{"compound": "Fr4ZnSb2", "space_group": "R-3m", "method": "hybrid DFT (HSE06)", "mean atomic volume [Å3/atom]": 56.2}
{"compound": "Br6GePbTl2", "space_group": "R3, #146", "method": "DFT (PBEsol)", "mean atomic volume [Å3/atom]": 34.5}
{"compound": "In3GaAlSb5", "space_group": "Imm2", "method": "PET-OMAD-S (machine-learned potential)", "mean atomic volume [Å3/atom]": 32.2}
{"compound": "Ga2AlN2As", "space_group": "P3m1", "method": "PET-MAD-S 1.6 (machine-learned potential)", "mean atomic volume [Å3/atom]": 14.1}
{"compound": "AlC2Hf", "space_group": "P4/mmm, #123", "system": "-2.4% uniaxial strain along [001]", "method": "PET-MAD-S 1.6 (machine-learned potential)", "mean atomic volume [Å3/atom]": 11.1}
{"compound": "GaSiTi", "space_group": "Cmcm, #63", "system": "at 12 GPa", "method": "DFT-LDA", "mean atomic volume [Å3/atom]": 13.3}
{"compound": "Br6CdInV", "space_group": "P312, #149", "method": "DFT (r2SCAN)", "mean atomic volume [Å3/atom]": 29.9}
{"compound": "NbPt2Ru4Ta", "space_group": "I4/mmm, #139", "method": "DFT (PBEsol)", "mean atomic volume [Å3/atom]": 14.5}
{"compound": "Cr3V2", "space_group": "I4/mmm, #139", "system": "+0.5% biaxial strain in the (110) plane", "method": "DFT (PBEsol)", "mean atomic volume [Å3/atom]": 11.8}
{"compound": "wurtzite AlAs", "space_group": "P63mc, #186", "system": "at 2 GPa", "method": "DFT (PBEsol)", "mean atomic volume [Å3/atom]": 22.3, "measured": "AlAs (F-43m) at ambient pressure: volume = 22.67 Å³/atom (diffraction)"}
{"compound": "Cd3S4SeZn2", "space_group": "R3m, #160", "system": "-1% uniaxial strain along [11-20]", "method": "MACE-MPA-0 (machine-learned potential)", "mean atomic volume [Å3/atom]": 24.4}
{"compound": "ordered MoSb0.5P0.5", "space_group": "Pmn21, #31", "method": "DFT (r2SCAN)", "mean atomic volume [Å3/atom]": 17.0}
{"compound": "AgAlTe2", "space_group": "Pmn21, #31", "system": "+1.6% biaxial strain in the (100) plane", "method": "r2SCAN+SOC", "mean atomic volume [Å3/atom]": 31.6, "measured": "unstrained AgAlTe2 (I-42d): volume = 29.31 Å³/atom (diffraction)"}
{"compound": "In2Pd", "space_group": "Fm-3m, #225", "method": "DFT (PBEsol)", "mean atomic volume [Å3/atom]": 21.4}
{"compound": "ScSi2", "space_group": "P21/m, #11", "method": "r2SCAN+D3(BJ)", "mean atomic volume [Å3/atom]": 16.5, "measured": "ScSi2 (P6/mmm): volume = 14.97 Å³/atom (diffraction)"}
{"compound": "Cu2Ni2Sn", "space_group": "I4mm, #107", "method": "DFT-LDA", "mean atomic volume [Å3/atom]": 12.5}